Simulation summary

Sn2CoAuPd in P3m1
functional: HSE06
elastic stiffness c33: 210.9 GPa
elastic stiffness c44: 27.51 GPa
VRH Poisson's ratio: 0.380
polycrystalline longitudinal sound velocity: 3.984 km s⁻¹
v_t (polycrystal): 1.752 km s⁻¹
Debye temperature Θ_D from the average sound velocity: 225.0 K

CoMnBaP2 in I-4m2
functional: PBEsol
elastic stiffness c33: 118.8 GPa
elastic stiffness c44: 57.79 GPa
VRH Poisson's ratio: 0.240
polycrystalline longitudinal sound velocity: 5.459 km s⁻¹
v_t (polycrystal): 3.194 km s⁻¹
Debye temperature Θ_D from the average sound velocity: 407.3 K

Sr2F2ClBr in P4mm
functional: PBEsol
elastic stiffness c33: 55.31 GPa
elastic stiffness c44: 26.32 GPa
VRH Poisson's ratio: 0.288
polycrystalline longitudinal sound velocity: 4.225 km s⁻¹
v_t (polycrystal): 2.304 km s⁻¹
Debye temperature Θ_D from the average sound velocity: 280.2 K

AlNbTi in P6_3/mmc
functional: PBEsol
elastic stiffness c33: 315.8 GPa
elastic stiffness c44: 66.97 GPa
intraband plasma frequency ω_p (isotropic average): 3.285 eV
in-plane Drude plasma frequency: 2.980 eV
free-carrier plasma energy in the c direction: 3.822 eV
ρ × λ (directional average): 19.00 10⁻¹⁶ Ω m²

BiCuSr in P-6m2
functional: HSE06
elastic stiffness c33: 74.03 GPa
elastic stiffness c44: 18.47 GPa
VRH Poisson's ratio: 0.240
polycrystalline longitudinal sound velocity: 3.366 km s⁻¹
v_t (polycrystal): 1.968 km s⁻¹
Debye temperature Θ_D from the average sound velocity: 212.9 K

Pt3Zr5 in P-4m2
functional: HSE06
elastic stiffness c33: 323.0 GPa
elastic stiffness c44: 52.04 GPa
VRH Poisson's ratio: 0.329
polycrystalline longitudinal sound velocity: 4.595 km s⁻¹
v_t (polycrystal): 2.319 km s⁻¹
Debye temperature Θ_D from the average sound velocity: 290.4 K
measured: Pt3Zr5 (P63/mcm): Debye temperature = 190 K (from the heat capacity, on a polycrystal)

PbAgTeF in P4/nmm
functional: PBEsol
elastic stiffness c33: 65.09 GPa
elastic stiffness c44: 26.23 GPa
VRH Poisson's ratio: 0.336
polycrystalline longitudinal sound velocity: 3.168 km s⁻¹
v_t (polycrystal): 1.574 km s⁻¹
Debye temperature Θ_D from the average sound velocity: 188.3 K

KLi2As in R3m
functional: BLYP
elastic stiffness c33: 42.42 GPa
elastic stiffness c44: 3.21 GPa
VRH Poisson's ratio: 0.260

InNiZr2 in P4/mmm
functional: PBEsol
elastic stiffness c33: 162.9 GPa
elastic stiffness c44: 41.84 GPa
VRH Poisson's ratio: 0.361
polycrystalline longitudinal sound velocity: 4.597 km s⁻¹
v_t (polycrystal): 2.146 km s⁻¹
Debye temperature Θ_D from the average sound velocity: 272.2 K

La2Pd2PSbO2 in P4mm
functional: PBEsol
elastic stiffness c33: 90.06 GPa
elastic stiffness c44: 39.31 GPa
VRH Poisson's ratio: 0.314
polycrystalline longitudinal sound velocity: 4.264 km s⁻¹
v_t (polycrystal): 2.221 km s⁻¹
Debye temperature Θ_D from the average sound velocity: 279.1 K

In2Pt2CdAl in P-4m2
functional: PBEsol
elastic stiffness c33: 140.3 GPa
elastic stiffness c44: 26.78 GPa
VRH Poisson's ratio: 0.393
polycrystalline longitudinal sound velocity: 3.773 km s⁻¹
v_t (polycrystal): 1.585 km s⁻¹
Debye temperature Θ_D from the average sound velocity: 195.4 K

ZnAgSc4 in P4/mmm
functional: PBEsol
elastic stiffness c33: 92.75 GPa
elastic stiffness c44: 50.45 GPa
intraband plasma frequency ω_p (isotropic average): 2.814 eV
in-plane Drude plasma frequency: 2.937 eV
free-carrier plasma energy in the c direction: 2.551 eV
ρ × λ (directional average): 14.03 10⁻¹⁶ Ω m²

GaInMg2Ba in I4mm
functional: PBEsol
elastic stiffness c33: 63.08 GPa
elastic stiffness c44: 30.24 GPa
intraband plasma frequency ω_p (isotropic average): 4.504 eV
in-plane Drude plasma frequency: 4.099 eV
free-carrier plasma energy in the c direction: 5.221 eV
ρ × λ (directional average): 17.32 10⁻¹⁶ Ω m²

MoCo2Si3 in P-4m2
functional: PBEsol
elastic stiffness c33: 351.6 GPa
elastic stiffness c44: 99.11 GPa
VRH Poisson's ratio: 0.285
polycrystalline longitudinal sound velocity: 7.493 km s⁻¹
v_t (polycrystal): 4.111 km s⁻¹
Debye temperature Θ_D from the average sound velocity: 576.6 K

Cu2MgCa3 in P4/mmm
functional: BEEF-vdW
elastic stiffness c33: 36.50 GPa
elastic stiffness c44: 15.92 GPa
VRH Poisson's ratio: 0.293
polycrystalline longitudinal sound velocity: 4.038 km s⁻¹
v_t (polycrystal): 2.184 km s⁻¹
Debye temperature Θ_D from the average sound velocity: 244.5 K

Au2V3 in I4/mmm
functional: PBEsol
elastic stiffness c33: 232.7 GPa
elastic stiffness c44: 64.57 GPa
VRH Poisson's ratio: 0.365
polycrystalline longitudinal sound velocity: 4.649 km s⁻¹
v_t (polycrystal): 2.143 km s⁻¹
Debye temperature Θ_D from the average sound velocity: 294.7 K

Bi2Zr3 in R-3m
functional: PBEsol
elastic stiffness c33: 126.5 GPa
elastic stiffness c44: 33.62 GPa
VRH Poisson's ratio: 0.409
polycrystalline longitudinal sound velocity: 3.308 km s⁻¹
v_t (polycrystal): 1.299 km s⁻¹
Debye temperature Θ_D from the average sound velocity: 150.1 K

WPdP2 in P6_3/mmc
functional: PBEsol
elastic stiffness c33: 320.4 GPa
elastic stiffness c44: 111.8 GPa
VRH Poisson's ratio: 0.329
polycrystalline longitudinal sound velocity: 5.538 km s⁻¹
v_t (polycrystal): 2.793 km s⁻¹
Debye temperature Θ_D from the average sound velocity: 379.8 K

SnHfScN in P6_3mc
functional: PBEsol
elastic stiffness c33: 238.4 GPa
elastic stiffness c44: 92.27 GPa
VRH Poisson's ratio: 0.247
polycrystalline longitudinal sound velocity: 5.272 km s⁻¹
v_t (polycrystal): 3.056 km s⁻¹
Debye temperature Θ_D from the average sound velocity: 397.9 K

MoVSi4C6 in P3m1
functional: PBEsol
elastic stiffness c33: 453.1 GPa
elastic stiffness c44: 84.25 GPa
VRH Poisson's ratio: 0.267
polycrystalline longitudinal sound velocity: 9.518 km s⁻¹
v_t (polycrystal): 5.366 km s⁻¹
Debye temperature Θ_D from the average sound velocity: 802.2 K

Y3Pt2Ga in P4/mmm
functional: HSE12s
elastic stiffness c33: 154.3 GPa
elastic stiffness c44: 40.90 GPa
VRH Poisson's ratio: 0.312
polycrystalline longitudinal sound velocity: 4.003 km s⁻¹
v_t (polycrystal): 2.091 km s⁻¹
Debye temperature Θ_D from the average sound velocity: 248.8 K

Hf2V3Rh in R-3m
functional: PBEsol
elastic stiffness c33: 286.7 GPa
elastic stiffness c44: 79.17 GPa
intraband plasma frequency ω_p (isotropic average): 2.990 eV
in-plane Drude plasma frequency: 2.849 eV
free-carrier plasma energy in the c direction: 3.254 eV
ρ × λ (directional average): 18.21 10⁻¹⁶ Ω m²

RuNiCaSi2 in I-4m2
functional: PBEsol
elastic stiffness c33: 196.0 GPa
elastic stiffness c44: 81.53 GPa
VRH Poisson's ratio: 0.242
polycrystalline longitudinal sound velocity: 6.553 km s⁻¹
v_t (polycrystal): 3.824 km s⁻¹
Debye temperature Θ_D from the average sound velocity: 505.1 K

Zn2Hg2CdS5 in R3m
functional: PBEsol
elastic stiffness c33: 122.1 GPa
elastic stiffness c44: 18.07 GPa
VRH Poisson's ratio: 0.356
polycrystalline longitudinal sound velocity: 3.966 km s⁻¹
v_t (polycrystal): 1.876 km s⁻¹
Debye temperature Θ_D from the average sound velocity: 222.1 K

Cu2MgS2Se in I-4m2
functional: PBEsol
elastic stiffness c33: 84.46 GPa
elastic stiffness c44: 18.78 GPa
VRH Poisson's ratio: 0.403
polycrystalline longitudinal sound velocity: 4.829 km s⁻¹
v_t (polycrystal): 1.946 km s⁻¹
Debye temperature Θ_D from the average sound velocity: 242.9 K

Al3GaB2As6 in P3m1
functional: PBEsol
elastic stiffness c33: 191.3 GPa
elastic stiffness c44: 41.00 GPa
VRH Poisson's ratio: 0.257
hardness (Vickers, empirical estimate): 7.286 GPa
polycrystalline longitudinal sound velocity: 5.810 km s⁻¹
v_t (polycrystal): 3.324 km s⁻¹

Cr4C5 in I4/m
functional: PBEsol
elastic stiffness c33: 630.6 GPa
elastic stiffness c44: 119.5 GPa
VRH Poisson's ratio: 0.362

Al2Nb5TiC4 in P3m1
functional: PBEsol
elastic stiffness c33: 332.4 GPa
elastic stiffness c44: 156.1 GPa
VRH Poisson's ratio: 0.213
polycrystalline longitudinal sound velocity: 7.784 km s⁻¹
v_t (polycrystal): 4.700 km s⁻¹
Debye temperature Θ_D from the average sound velocity: 655.9 K

SrBaRbO6I in R3
functional: r2SCAN
elastic stiffness c33: 105.4 GPa
elastic stiffness c44: 17.96 GPa
VRH Poisson's ratio: 0.289
polycrystalline longitudinal sound velocity: 4.095 km s⁻¹
v_t (polycrystal): 2.232 km s⁻¹
Debye temperature Θ_D from the average sound velocity: 280.9 K

SnZrCl6 in R-3
functional: HSEsol
elastic stiffness c33: 31.20 GPa
elastic stiffness c44: 16.20 GPa
VRH Poisson's ratio: 0.233
polycrystalline longitudinal sound velocity: 3.013 km s⁻¹
v_t (polycrystal): 1.778 km s⁻¹
Debye temperature Θ_D from the average sound velocity: 194.5 K

Ru2CaGeAs in I4mm
functional: HSE06
elastic stiffness c33: 166.4 GPa
elastic stiffness c44: 51.56 GPa
VRH Poisson's ratio: 0.255
polycrystalline longitudinal sound velocity: 5.382 km s⁻¹
v_t (polycrystal): 3.086 km s⁻¹
Debye temperature Θ_D from the average sound velocity: 390.8 K

Zr2PdIrCu2In2 in P-4m2
functional: PBEsol
elastic stiffness c33: 177.9 GPa
elastic stiffness c44: 64.21 GPa
VRH Poisson's ratio: 0.382
polycrystalline longitudinal sound velocity: 4.478 km s⁻¹
v_t (polycrystal): 1.956 km s⁻¹
Debye temperature Θ_D from the average sound velocity: 257.3 K